Calculated properties

In$_5$LiS$_4$Se$_4$ (P$\bar{4}$2m), uniaxially strained by +2% along [110], zero transverse strain
functional: r²SCAN
electron effective mass m*: 0.19 m_e

scandium zirconium nitride (Sc$_2$Zr$_3$N$_4$) (P$\bar{3}$m1)
functional: r²SCAN
average volume per atom: 13.2 A^3/atom

ZrTi$_2$Se$_5$Te (P3m1)
functional: rev-vdW-DF2
DOS within ~0.2 eV of E$_F$: 0.308 states/eV per atom

Fe-Pd-Ni compound Fe$_3$Pd$_2$Ni (Imma)
functional: PET-OMat-S (machine-learned potential)
remark: without LO-TO splitting
ω$_{max}$(Γ): 250 cm-1

RbVS2 (R-3m)
functional: GGA-PBEsol
crystal density: 3.982 g cm⁻³
average nearest-neighbor distance ⟨d$_{NN}$⟩: 2.631 Å
lattice parameter a: 3.638 Å
unit cell dimension c: 21.88 Å
mean V-site bond distance (CN = 6): 2.448 Å

Sb$_4$As$_2$SeS$_2$ (P1), P1 site ordering
functional: GGA-PBEsol
average volume per atom: 25.6 A^3/atom

ScSe (P63/mmc)
functional: GGA-PBEsol
average volume per atom: 19.8 A^3/atom
measured: ScSe (Fm-3m): volume = 20.09 Å³/atom (diffraction)

yttrium palladium antimonide (YPd$_6$Sb) (P4/mmm), -2.4% [001] uniaxial strain
functional: PET-MAD-S 1.6 (machine-learned potential)
average volume per atom: 16.6 A^3/atom